formula  space group  system  functional  remark  net moment [μB/atom]  experiment
trigonal YbReMnSb2  P3m1, No. 156  at 4 GPa  PBE  4f moments left out  0.45  -
W3VS8  P-6m2  -  PBE+D3(BJ)  -  0.07  -
AgCrP2Se6  -  sheet, +3.6% uniaxial strain in its plane, at right angles to a shortest lattice vector  r²SCAN  -  0.30  -
PtFeNi2  Pmmm  -  PBEsol  not the ground state  0.00  -
trigonal Ge2VSbTe5  P3m1, No. 156  +1% uniaxial strain along [11-20]  LDA  -  0.23  -
face-centered cubic Co  -  -  r²SCAN  -  1.82  saturation moment per atom = 1.7 μB (fcc, bulk phase value)
cubic La2TiCoO6  Fm-3m, No. 225  at 8 GPa  PBEsol+U  -  0.30  -
antifluorite K2ReCl6  Fm-3m, No. 225  -  HSE06@PBE  not the ground state  0.33  -
KLaV2O6  P4/mmm  -  AM05+U  -  0.20  -
MnTe  -  2D sheet, on the lattice of CuTe  PBE  -  0.85  -
MnGeO3 ilmenite  -  +1% uniaxial strain along [0001]  PBE  -  0.00  -
CdMn2ZnTe4  R3m  -  SCAN  -  1.25  -
monoclinic CrMnB8  P2/m, No. 10  -  LAK  -  0.08  -
V2MnFe  P4/mmm  -  vdW-DF-C09  -  0.12  -
orthorhombic MnCoPtPd  Pmm2, No. 25  -1% uniaxial strain along [100]  PBEsol  -  0.00  -
FeNi  Pm-3m  -  PBEsol  -  1.75  Fe0.5Ni0.5 (alloy, Fm-3m): saturation moment per atom = 1.65 μB (magnetisation)
Hf2V2S3Se5  -  2D sheet, on the lattice of Hf2Sn2S3Se5  LDA  -  0.17  -
EuNiPdAl9  P-6m2  -  PBEsol  -  0.60  -
orthorhombic BaY2CoO5  Immm, No. 71  -  LDA+U  -  0.33  -
tetragonal Ca5Ni2VO10  I4/mmm, No. 139  -  r²SCAN  -  0.17  -
tetragonal Ba2FeNbO6  P4/mmm, No. 123  +1.6% biaxial strain in the (001) plane  PBEsol  -  0.41  -
rhombohedral BaFe2TiO6  R3, No. 146  on the lattice of BaFe2HfO6  PBEsol  -  0.00  -
orthorhombic MnPtTe2  Pmma, No. 51  +1% uniaxial strain along [100]  vdW-DF-cx  -  0.82  -
Ti2Cl3Br3  -  2D sheet, +0.5% biaxial strain in its plane  PBE+rVV10L  -  0.25  -
trigonal Hf3V2Se8Te2  P3m1, No. 156  -  PBE  -  0.15  -
Eu2Re15Ge2  R-3m  -  PBE+U  -  0.74  -
cubic CuV2S4  Fd-3m, No. 227  -  vdW-DF-cx  -  0.40  -
tetragonal Sr2FeTaO6  P4/mmm, No. 123  +0.5% uniaxial strain along [100]  r²SCAN  -  0.47  -
rhombohedral Bi2MnFeO6  R3, No. 146  +1.5% biaxial strain in the (0001) plane  LDA  -  0.70  -
trigonal CoCu3In4  P3m1, No. 156  -  PW91  -  0.15  -
bcc Fe  -  +3% biaxial strain in the (001) plane  LDA  -  2.00  unstrained Fe (Im-3m): saturation moment per atom = 2.2 μB (bulk)
rhombohedral Cs4CdNi3F12  R-3m, No. 166  -  r²SCAN  -  0.30  -